Computed values

Formula & Space group & Case & Functional & Volume [Å³/atom] & expt. \\
\hline
trigonal BaLuO$_6$Br & P312, #149 & - & WC & 16 & - \\
tetragonal BaO$_2$ & I4/mmm, #139 & - & PBEsol+D3(BJ) & 16 & volume 16.52 Å³/atom (diffraction) \\
tetragonal Na$_2$AgCl$_3$ & I4/mmm, #139 & - & PET-OMat-S+D3(BJ) (machine-learned potential) & 21 & - \\
LaPdHgGa2 & No. 119 & - & GGA-PBEsol & 20 & - \\
hexagonal Mo$_3$AsP$_2$ & P-62c, #190 & - & PET-OMat-S (machine-learned potential) & 15 & - \\
cubic ordered Sr$_{0.5}$Ca$_{0.5}$Sc$_2$O$_4$ & F-43m, #216 & under biaxial strain of +2.25% in the (110) plane & PET-OMat-S (machine-learned potential) & 14 & - \\
MgB2SiN4 & I-42m & - & LDA & 8 & - \\
tetragonal ordered AgCl$_{0.75}$Br$_{0.25}$ & I-42m, #121 & - & GFN1-xTB (tight binding) & 29 & - \\